Within GW (G0W0 from r2SCAN), a Fe-for-P substitution (site 1 of 2) in orthorhombic CdP₂ (1/16 substitution) is found to have a computed largest Eg near the Fermi energy of 1.461 eV and a computed energy gap between occupied and unoccupied states of 1.461 eV. When undoped CdP2 (P43212) is measured, the band gap is 2.02 eV (single crystal, 293 K).
The (11-20) surface of ZrNbRuC (P-6m2, #187) (4.7 Å thick) was studied in DFT-r2SCAN, where its work function φ equals 3.6 eV.
Within DFT-r2SCAN, a neutral O interstitial in V6RhCu (Pm-3) (32-atom cell, from the pure elements) is found to have an energy of formation of -1.6 eV.
A Ta-for-Mo substitution (site 3 of 3) in Mo₃Rh₅ (Amm2, #38) (1/12 substitution) was studied in PET-OMat-S (machine-learned potential), where its substitutional energy equals -0.8 eV.
Within DFT-PBEsol, InGaAl₂O₆ (R3m, #160) is found to have a computed largest Eg near the Fermi energy of 2.318 eV and a computed energy gap between occupied and unoccupied states of 2.318 eV.
Li₄NpO₅ (I4/m, #87) was studied in DFT-HSE06, where its largest atomic spin magnetic moment equals 1.219 Bohr magnetons.
Within AM05, the (010) surface of CoGa₂ (Fddd, #70) (8.7 Å thick) is found to have a density of electronic states g(E) within roughly 0.2 eV on either side of the Fermi level of 0.758 states/eV per atom.
Within TM, the (11-20) surface of Cs₂PtF₆ (P-3m1, #164) (12.4 Å thick) (remark: doubtful: it includes the strain energy of another functional's geometry) is found to have a surface energy per unit area of 0.3 J m-2.